AgO (Cccm) was studied in r²SCAN+rVV10, where its V/N equals 13.8 Å³ per atom. Measurements on AgO (C2/c) find a volume of 13.31 Å³/atom (diffraction). Within r²SCAN+rVV10, GaS (gallium sulfide) (R$\bar{3}$m, No. 166) is found to have an energy cost of exfoliation per unit area (ΔE$_{exf}$) of 15.4 meV/Å². V2Re2RuSi (Cmmm) was studied in GGA-PBEsol, where its formation enthalpy equals -0.44 eV atom⁻¹. LiCuH$_2$ (lithium copper hydride) (R$\bar{3}$m, No. 166) was studied in r²SCAN, where its V/N equals 8.9 Å³ per atom. the Th-Ni-Al compound ThNiAl (P$\bar{6}$2m, No. 189) was studied in r²SCAN, where its line resistivity at 8 nm linewidth and 300 K (square cross-section, r2SCAN) equals 41.6 μΩ·cm. Within GGA-PBEsol, half-Heusler MgAuSn (F$\bar{4}$3m, No. 216) is found to have a ρ$_{ph}$(300 K) along the highest-conductivity axis, with SOC of 8.41 μΩ·cm, a maximum-to-minimum directional resistivity ratio including the spin-orbit interaction of 1, a Ziman electron-phonon resistivity at 77 K with SOC of 1.53 μΩ·cm, a temperature coefficient of the phonon-limited resistivity at 300 K with spin-orbit coupling of 0.35 % per K, a τ$_{Drude}$ (300 K, SOC) of 14.8 fs and a PBEsol plasma energy including spin-orbit coupling of 6.28 eV. ordered BaHf$_{0.5}$Ti$_{0.5}$O$_3$ (Fm$\bar{3}$m, No. 225) was studied in r²SCAN, where its optical permittivity ε$_{opt}$ equals 5.04, its lowest zone-centre optical mode frequency equals 123 cm⁻¹, its maximum phonon frequency ω$_{max}$ at Γ (with NAC) equals 786 cm⁻¹ and its average polar-mode frequency ⟨ω⟩ equals 144 cm⁻¹. Within r²SCAN with independent particles and G0W0's gap, at 230 nm, thortveitite-type Ca$_2$As$_2$O$_7$ is found to have an optical birefringence at λ = 230 nm (provided ħω is below the direct bandgap) of 0.018 and a refractive index at 230 nm (for photon energies below the direct gap) of 1.74.